First-principles data

We ran PET-OMat-S (machine-learned potential) on Ga$_2$InP$_3$ (P3m1) and found that its bulk modulus K is 68 GPa.

We ran PET-MAD-S 1.6 (machine-learned potential) on Ge$_7$SeTe$_6$ (R3) (-3.6% biaxial strain in the (0001) plane) and found that its E$_{strain}$ is 14.28 meV atom⁻¹ and its mean biaxial stress (tension positive) is -2.156 GPa.

When Sn$_3$Zn$_2$O$_8$ (P6$_3$mc) (-1% biaxial strain in the (0001) plane) is calculated with SevenNet-0 (machine-learned potential), the E$_{strain}$ is 2.250 meV atom⁻¹ and the mean biaxial stress (tension positive) is -2.857 GPa.

When MgGeTi₂O₆ (R3) is calculated with GLLB-SC, the harmonic average of the effective mass of holes over crystal directions is 3.381 m₀.

When Mo$_3$WS$_3$Te$_5$ (Pm) (+0.8% biaxial strain in the (001) plane) is calculated with rev-vdW-DF2, the first-shell Mo bond distance (max.) is 2.751 Å and the out-of-plane strain normal to (001) is -0.422 %.

We ran r2SCAN on Mo$_5$W$_3$N$_8$ (P-6m2) (-1.5% biaxial strain in the (0001) plane) and found that its a-axis length is 2.805 Å, its unit-cell edge length c is 23.18 Å, its crystal density is 12.02 g/cc, its nearest-neighbor distance averaged over all atoms is 2.148 Å, its shortest bond length from Mo to its first coordination sphere is 2.125 Å and its first-shell Mo bond distance (max.) is 2.208 Å.

We ran r2SCAN+D3(BJ) on AlB5N6 (P-62m) (+1.5% uniaxial strain along [1-100]) and found that its a-axis length is 4.559 Å, its unit-cell edge length c is 6.438 Å, its crystal density is 2.390 g/cc, its nearest-neighbor distance averaged over all atoms is 1.483 Å, its shortest bond length from B to its first coordination sphere is 1.412 Å and its first-shell B bond distance (max.) is 1.519 Å.

We ran LDA on AlSc$_2$InS$_6$ (R3) (remark: doubtful: it includes the strain energy of another functional's geometry) and found that its E$_{form}$ is -1.5 eV per atom.

When SnFe$_4$Ti$_2$C (P4/mmm) (-3.6% biaxial strain in the (100) plane, other dimensions held) is calculated with LDA, the nearest-neighbor distance averaged over all atoms is 2.309 Å, the shortest bond length from Fe to its first coordination sphere is 2.265 Å and the first-shell Fe bond distance (max.) is 2.734 Å.

We ran LDA on TiMoN (I-4m2) (+0.8% biaxial strain in the (001) plane) and found that its density of electronic states g(E) within roughly 0.2 eV on either side of the Fermi level is 0.549 states/eV per atom.

We ran rigid-ion Morse (force field) on Ge$_2$Si$_3$O$_{10}$ (C2) and found that its Hill shear modulus is 25.83 GPa and its Young's modulus (Voigt–Reuss–Hill average) is 68.30 GPa.

When a sheet of MnBr2 is calculated with r2SCAN, the theoretical band gap is 2.7 eV.

When GaAl3Sb4 (R3m) (+1.5% biaxial strain in the (0001) plane, other dimensions held) is calculated with PET-OMat-S (machine-learned potential), the E$_{strain}$ is 4.873 meV atom⁻¹ and the mean biaxial stress (tension positive) is 1.646 GPa.

When unstrained AgCl (Fm-3m) is measured, the volume is 21.33 Å³/atom (diffraction). We ran GFN1-xTB (tight binding) on AgCl (F-43m) (+1% uniaxial strain along [110]) and found that its atomic volume is 28 Å³/atom.

When GaIn$_3$P$_4$ (P-43m) (-3.6% uniaxial strain along [110]) is calculated with PBE+D3(BJ), the E$_{strain}$ is 9.691 meV atom⁻¹ and the uniaxial stress (tension positive) is -3.655 GPa.

We ran PBE on rhombohedral In$_2$O$_3$ (+1% biaxial strain in the (10-10) plane, other dimensions held) and found that its nearest-neighbor distance averaged over all atoms is 2.170 Å, its shortest bond length from In to its first coordination sphere is 2.170 Å and its first-shell In bond distance (max.) is 2.308 Å.

When Pd4GeSn (P-6m2) (at 7.5 GPa) is calculated with WC, the density of electronic states g(E) within roughly 0.2 eV on either side of the Fermi level is 0.452 states/eV per atom.

We ran LDA on KVSO6 (P212121) and found that its atomic volume is 13 Å³/atom.

We ran PBE on Al$_3$Zn$_2$Fe (R-3c) and found that its theoretical gap between occupied and unoccupied bands at the sampled k-points (may overestimate the band gap, reported as 0 below 0.1 eV) is 0.00 eV.

We ran PBE on Ru$_3$NbTa$_2$ (P4/mmm) (-3% biaxial strain in the (001) plane, other dimensions held) and found that its theoretical band gap is 0.0 eV.

We ran PET-MAD-S 1.6 (machine-learned potential) on SnPbBa$_2$O$_6$ (P4/mmm) and found that its atomic volume is 15 Å³/atom.

When AlIn$_3$Pt$_2$ (Cmmm) (-4.5% biaxial strain in the (001) plane, other dimensions held) is calculated with PBE, the density of electronic states g(E) within roughly 0.4 eV on either side of the Fermi level is 0.351 states/eV per atom.

When BiFePb$_2$O$_6$ (Fm-3m) is calculated with PBE (remark: not the ground state), the theoretical band gap is 0.0 eV.

When AlIn$_7$Sb$_7$As (Pm) is calculated with PBE+D3, the E$_{form}$ is -0.1 eV per atom.

When MoWSeTe$_2$S (P3m1) (+0.5% biaxial strain in the (0001) plane) is calculated with r2SCAN (remark: doubtful: it includes the strain energy of another functional's geometry), the E$_{strain}$ is -1.024 meV atom⁻¹.

We ran SevenNet-0+D3(BJ) (machine-learned potential) on ZnBe$_5$O$_6$ (Cm) and found that its frequency of the lowest Γ-point optical mode (negative values denote imaginary frequencies) is 129.9 cm^-1.

When ZrGe$_2$SiSe$_8$ (Imm2) (at 4 GPa) is calculated with LDA, the atomic volume is 22 Å³/atom.

When ZnMg$_3$O$_4$ (Pm-3m) (+2.4% uniaxial strain along [111]) is calculated with rigid-ion Morse (force field), the E$_{strain}$ is 4.597 meV atom⁻¹ and the uniaxial stress (tension positive) is 6.598 GPa.

Experimentally, MgS (Fm-3m) has a volume of 17.61 Å³/atom (diffraction). We ran PBEsol on rocksalt MgS (Fm-3m) and found that its atomic volume is 17 Å³/atom.

We ran r2SCAN on Hg$_2$Cd$_2$SeTe$_3$ (R3m) (+0.75% biaxial strain in the (0001) plane) and found that its atomic volume is 34 Å³/atom.

We ran mBJ on YScGa2O6 (P-3m1) (on the lattice of YScAl2O6) and found that its theoretical E$_g$^dir is 5.553 eV.

We ran WC on Cr3TaCN3 (P3m1) (-1.6% uniaxial strain along [0001]) and found that its density of electronic states g(E) within roughly 0.2 eV on either side of the Fermi level is 0.421 states/eV per atom.